Computed values

* YLu3O8 (space group Cm): DFT (r2SCAN) V/N 12 Å³/atom
* TiIr3 (space group R-3m): PET-OMAD-S (machine-learned potential) V/N 14 Å³/atom [experimental value: TiIr3 (Pm-3m): volume = 14.36 Å³/atom (diffraction)]
* Ti6PdIn (space group Pm-3): vdW-DF (remark: doubtful: the average over energy may be far from the value at the Fermi level itself, and can even change the other way) density of states within about 0.2 eV of the Fermi energy 1.328 states/eV per atom
* BaSr2ZnTe4 (space group P2/m): DFT (r2SCAN) (remark: doubtful) mean clamped-ion dielectric constant 6.967, directionally averaged long-wavelength refractive index 2.639
* ZrGeO4 (space group Cmmm), +1.5% biaxial strain in the (001) plane: hybrid DFT (HSE06) lattice constant a 6.602 Å, unit-cell parameter b 6.764 Å, unit cell dimension c 3.031 Å, D_calc 5.590 g/cm^3, mean NN distance 1.948 Å, minimum first-shell coordination distance d_min of O 1.909 Å
* Zr2MoPd (space group Fm-3m): DFT (r2SCAN) (remark: doubtful) ⟨v_F⟩ 4.321 10⁵ m/s
* Cs4SiCN4 (space group C2/m): DFT-PBEsol Hill shear modulus 7.32 GPa, E_VRH 19.82 GPa, VRH Poisson's ratio 0.354, polycrystalline P-wave velocity 2.817 km s⁻¹, shear sound speed (polycrystalline) 1.339 km s⁻¹
* Al4Se3Po2 (space group C2/m): DFT (LDA) density of states within about 0.2 eV of the Fermi energy 0.276 states/eV per atom
* Al3Ge (space group Fm-3m): SCAN+rVV10 (remark: doubtful: the k-mesh, or the interpolation on it, may be too coarse) density of states within about 0.2 eV of the Fermi energy 0.353 states/eV per atom, ⟨v_F⟩ 13.31 10⁵ m/s
* Hf3Sc3Ru4Ga2 (space group I4/mmm): HSE12s density of states within about 0.4 eV of the Fermi energy 0.199 states/eV per atom, maximum zone-centre vibrational frequency of the computational cell 305.7 cm-1
* InGa3PAs3 (space group R3m): r²SCANh V/N 23 Å³/atom
* Al3GaN4 (space group Amm2): RPA@r²SCAN E_form -1.3 eV atom⁻¹
* Al5P3Sb2 (space group I-4m2): DFT (r2SCAN) E_form -0.5 eV atom⁻¹
* ZnSc2Hf (space group P4/mmm): rVV10 V/N 21 Å³/atom
* Zn2PbSeS3 (space group Cm): DFT-PBEsol (remark: without LO-TO splitting) highest-frequency Γ mode without LO–TO splitting 312 cm-1
* CaZnBr2 (space group R-3m): DFT-PBEsol stiffness matrix element C44 -0.53 GPa